DFT results

[DFT (r2SCAN)] Pb3WN4 [I-43m, cubic], (411) face (remark: perhaps lowered by a distortion): E_surf = 0.31 J/m2
[DFT (r2SCAN)] orthorhombic Lu2W3O12: heat of formation = -2.83 eV per atom
[DFT (r2SCAN)] RbBa3O2 [P2_1/m, monoclinic], (001) face: E_surf = 0.11 J/m2
[DFT (r2SCAN)] Ti5Sb3 [P6_3/mcm, hexagonal]: majority-minus-minority spin polarisation of the current = -35 %, ħω_p (minimum over directions) = 1.63 eV, largest principal value of the plasma frequency tensor = 2.88 eV, resistivity–MFP product = 27.9 10⁻¹⁶ Ω m², resistivity–mean free path product along the most favorable axis = 17.8 10⁻¹⁶ Ω m², ρ0λ along the worst transport axis = 39.0 10⁻¹⁶ Ω m²
[perturbation theory (r²SCAN)] CuAuSiTe3 [P21], temperature: 600, bands: hse06, carriers: electrons, doping: 19: electronic contribution to the dielectric constant as entered in AMSET = 14.8
[DFT (r2SCAN)] In2MoS2 [R-3m, rhombohedral]: majority-minus-minority spin polarisation of the current = 0.00 %, ħω_p (minimum over directions) = 1.29 eV, largest principal value of the plasma frequency tensor = 6.11 eV, resistivity–MFP product = 20.3 10⁻¹⁶ Ω m², resistivity–mean free path product along the most favorable axis = 14.6 10⁻¹⁶ Ω m², ρ0λ along the worst transport axis = 88.9 10⁻¹⁶ Ω m²
[r²SCAN+rVV10] TmScRh2Te2 [I-42d, tetragonal]: bulk modulus B0 = 121 GPa
[hybrid DFT (HSE06)] Ag2HgSnS4 [I-42m, tetragonal]: calculated E_gap = 0.95 eV [experimental value: Ag2HgSnS4 (orthorhombic): band gap = 1.45 eV (77 K)]
[DFT (r2SCAN)] Li3Cu12Si4 [I-43d, cubic]: bulk modulus B0 = 129 GPa
[DFT (r2SCAN)] Ta6MnFe17Ga8 [I4mm] (remark: the magnetic order is undecided): magnetic moment per atom = 0.00 μB per atom
[revTPSS] ScZr4Pd5Pt10 [P4/mmm, tetragonal]: cell volume per atom = 15.8 Å3/atom
[Eliashberg theory (on r²SCAN's linear response, with PBEsol's spin-orbit correction)] HfZrN2 [P4/mmm], spin-orbit: if heavy: ξ_clean (r²SCAN, incl. spin-orbit coupling correction, if any) = 57 nm, superconducting gap variation across the Fermi surface (r2SCAN, SOC-corrected where applicable) = 47 %, λep⟨(ħω)²⟩ in r²SCAN, including any correction for spin–orbit coupling = 1201 meV²
[DFT (PBEsol)] Sc17CO6N10 [C2/m, monoclinic]: heat of formation = -2.44 eV per atom
[hybrid DFT (HSE06)] ilmenite-type MgGeO3 [R-3, rhombohedral]: calculated E_gap = 6.00 eV [experimental value: MgGeO3 (Pbca): optical gap = 5.68 eV (polycrystal, 295 K, diffuse reflectance)]
[G0W0@r²SCAN, with spin-orbit coupling where it matters, at 300 K] BaCeN2 [R-3m], start: r²SCAN, carriers: electrons: DOS mass of electrons mde from G0W0 quasiparticle bands = 0.68 m₀
[r²SCAN+rVV10] AlOF [R3m]: magnetic moment per atom = 0.00 μB per atom
[DFT (r2SCAN)] TaMoCN [Pmm2, orthorhombic]: cell volume per atom = 10.6 Å3/atom
[r²SCAN+rVV10] Cd6InSb4I3 [R3], (10-10) surface: E_surf = 0.37 J/m2
[r²SCAN+rVV10] Ba8Rh2Pt [C2/m, monoclinic]: cell volume per atom = 46.3 Å3/atom
[hybrid DFT (HSE06)] Sc5Pt2Au3Sn3Bi2 [Imm2]: magnetic moment per atom = 0.00 μB per atom
[hybrid DFT (HSE06)] In2Te3 [Cm, monoclinic], carriers: both: effective mass m* of electrons along the axis of smallest mass from the HSE06 hybrid functional = 0.22 m₀, HSE06 conduction-band effective mass in the heavy-mass direction = 0.69 m₀, assured electron DOS mass mde calculated with the HSE06 hybrid functional = 0.50 m₀, electron Fermi-surface complexity factor calculated with the HSE06 hybrid functional = 1.5, assured Fermi surface complexity factor for electrons from HSE06 = 1.5, minimum same-k energy spacing from the lowest conduction band to the next near the conduction band minimum in HSE06 = 0.10 eV
[DFT (r2SCAN)] WRuB6 [Imm2, orthorhombic]: heat of formation = -0.26 eV per atom
[r²SCAN+rVV10] La7Te8 [Fm-3m, cubic]: bulk modulus B0 = 51 GPa
[DFT (r2SCAN)] CaLaSe2 [R-3m, rhombohedral]: ρ_calc = 5.14 g/cm3, cohesive energy per atom = 5.01 eV per atom, total DOS at the Fermi energy = 0.43 per eV per atom